Calculated properties

Within DFT (PBEsol), Fe8Ag in I4/mmm (-1.2% biaxial strain in the (001) plane) is found to have an a of 8.465 Å, a unit-cell parameter c of 2.948 Å, a ρ of 8.721 g/cc, an avg. NN distance r_NN of 2.401 Å, a minimum distance from Fe to its nearest neighbors of 2.309 Å and a first-shell Fe bond distance (max.) of 2.975 Å.

Within r2SCAN meta-GGA, trigonal PbSn2S3 in P-3m1 (-2.25% [1-100] uniaxial strain) is found to have an a of 4.085 Å, a unit-cell parameter c of 10.25 Å, a ρ of 5.980 g/cc, an avg. NN distance r_NN of 2.901 Å, a minimum distance from S to its nearest neighbors of 2.887 Å and a first-shell S bond distance (max.) of 2.976 Å.

trigonal Ge2Si5C in P3m1 (6 GPa) was studied in r2SCAN meta-GGA, where its a equals 3.618 Å, its unit-cell parameter c equals 12.12 Å, its ρ equals 3.597 g/cc, its avg. NN distance r_NN equals 2.164 Å, its minimum distance from C to its nearest neighbors equals 1.897 Å and its first-shell C bond distance (max.) equals 1.897 Å.

tetragonal LaCuTiO4 in P4/nmm (9 GPa) was studied in r2SCAN meta-GGA, where its a equals 3.713 Å, its unit-cell parameter c equals 12.00 Å, its ρ equals 6.310 g/cc, its avg. NN distance r_NN equals 1.972 Å and its average distance from the Cu site to the atoms in its nearest-neighbour shell equals 1.868 Å.

tetragonal YCoGa5 in P4/mmm (biaxial ε_∥ = +0.75%, (001) plane) was studied in r2SCAN meta-GGA, where its a equals 4.215 Å, its unit-cell parameter c equals 6.729 Å, its ρ equals 6.897 g/cc, its avg. NN distance r_NN equals 2.606 Å, its minimum distance from Y to its nearest neighbors equals 2.974 Å and its first-shell Y bond distance (max.) equals 2.980 Å. In experiments on unstrained YCoGa5 (HoCoGa5-type tetragonal, P4/mmm), a = 4.213, c = 6.793 Å (single crystal, 296 K, single-crystal X-ray diffraction).

Within DFT (PBEsol), rhombohedral FeCo4Ni2 in R3m (biaxial ε_∥ = -1%, (0001) plane) is found to have an a of 2.426 Å, a unit-cell parameter c of 42.55 Å, a ρ of 9.397 g/cc, an avg. NN distance r_NN of 2.426 Å, a minimum distance from Ni to its nearest neighbors of 2.426 Å and a first-shell Ni bond distance (max.) of 2.467 Å.

Within r2SCAN meta-GGA, Cd3Be2Se3Te2 in R3m (at 4 GPa) is found to have an a of 3.816 Å, a unit-cell parameter c of 48.95 Å, a ρ of 6.838 g/cc, an avg. NN distance r_NN of 2.699 Å and an avg. NN distance at the Be site (6 neighbors) of 2.585 Å.

Within r2SCAN meta-GGA, rhombohedral K5H4F in R-3m is found to have an a of 3.937 Å, a unit-cell parameter c of 48.22 Å, a ρ of 1.681 g/cc and an avg. NN distance r_NN of 2.775 Å.

orthorhombic La2Pd2Ag in Cmmm (biaxial ε_∥ = -2%, (001) plane) was studied in r2SCAN meta-GGA, where its a equals 4.123 Å, its b equals 14.67 Å, its unit-cell parameter c equals 3.974 Å, its ρ equals 8.268 g/cc, its avg. NN distance r_NN equals 2.846 Å and its minimum distance from La to its nearest neighbors equals 2.986 Å.

tetragonal CaNi2Sb2O4Se2 in I4/mmm (+1.2% [110] uniaxial strain) was studied in r2SCAN+rVV10, where its a equals 3.757 Å, its unit-cell parameter c equals 25.47 Å, its ρ equals 5.754 g/cc, its avg. NN distance r_NN equals 2.199 Å, its minimum distance from O to its nearest neighbors equals 2.085 Å and its first-shell O bond distance (max.) equals 2.085 Å.

Within DFT (PBEsol), trigonal CdHgZnS3 in P3m1 is found to have an a of 4.009 Å, a unit-cell parameter c of 9.950 Å, a ρ of 5.689 g/cc and an avg. NN distance r_NN of 2.426 Å.

rhombohedral Pt3Ni5 in R3m (ferromagnetic order) was studied in r2SCAN meta-GGA, where its a equals 2.658 Å, its unit-cell parameter c equals 50.32 Å, its ρ equals 14.22 g/cc and its avg. NN distance r_NN equals 2.531 Å.

orthorhombic MgNiGaO4 in Imma (biaxial ε_∥ = +0.5%, (100) plane) was studied in r2SCAN meta-GGA, where its a equals 5.808 Å, its b equals 5.934 Å, its unit-cell parameter c equals 8.063 Å, its ρ equals 5.180 g/cc, its avg. NN distance r_NN equals 1.897 Å and its minimum distance from Mg to its nearest neighbors equals 2.029 Å.

Within r2SCAN meta-GGA, hexagonal Na6CrS4 in P63mc (nonmagnetic calculation) is found to have an a of 8.873 Å, a unit-cell parameter c of 6.842 Å, a ρ of 2.265 g/cc and an avg. NN distance r_NN of 2.570 Å.

Within DFT (PBEsol), orthorhombic NdNi4Cu in Cmmm (biaxial ε_∥ = +0.75%, (001) plane) is found to have an a of 4.862 Å, a b of 8.533 Å, a unit-cell parameter c of 3.927 Å, a ρ of 9.021 g/cc, an avg. NN distance r_NN of 2.474 Å and a first-shell Nd bond distance (max.) of 3.144 Å.

ZnInF6 in R-3 (-1.2% uniaxial strain along [0001]) was studied in r2SCAN meta-GGA, where its a equals 5.143 Å, its unit-cell parameter c equals 13.83 Å, its ρ equals 4.625 g/cc, its avg. NN distance r_NN equals 1.954 Å, its minimum distance from In to its nearest neighbors equals 2.073 Å and its first-shell In bond distance (max.) equals 2.073 Å.